BiSbSe₃, 2D sheet by DFT (PBEsol) => VBM depth below vacuum 5.7 eV
Mg3Ir [P63/mmc] by DFT (PBE) => DOS near EF (about ±0.2 eV) 0.375 states/eV per atom
BaZrO₃ [I4/mcm] by DFT (PBEsol) => mass density 6.296 g cm⁻³, avg. NN distance rNN 2.240 angstrom, a-axis lattice constant 5.899 angstrom, c 8.384 angstrom, mean first-shell distance ⟨R⟩ for the Ba site 2.896 angstrom [observed: BaZrO3 (perovskite type, Pm-3m): density = 6.232 g/cm³ (X-ray cell volume)]
α-quartz SiO₂ [P3₂21], uniaxially strained by +3% along [1-100], zero transverse strain by HSE06 hybrid DFT => calculated Eg 7.4 eV [observed: unstrained SiO2 (quartz, P3121): band gap = 9.0 eV (approximate)]
Hf2SnSiO8 [I-4m2], -3% biaxial strain in the (001) plane by PET-OMAD-S (machine-learned potential) => atomic volume 11 Å^3/atom
CoF₂ [P4₂/mnm] by DFT (PBEsol) => atomic volume 11 Å^3/atom [observed: volume = 11.68 Å³/atom (diffraction)]
Sc₂TaNbO₈ [P2] by MACE-MPA-0+D3(BJ) (machine-learned potential) => compression modulus 166 GPa
ScTaO4 [P2/c], at 10 GPa by DFT-LDA => enthalpy difference with respect to the P-4m2 structure -24.19 meV atom⁻¹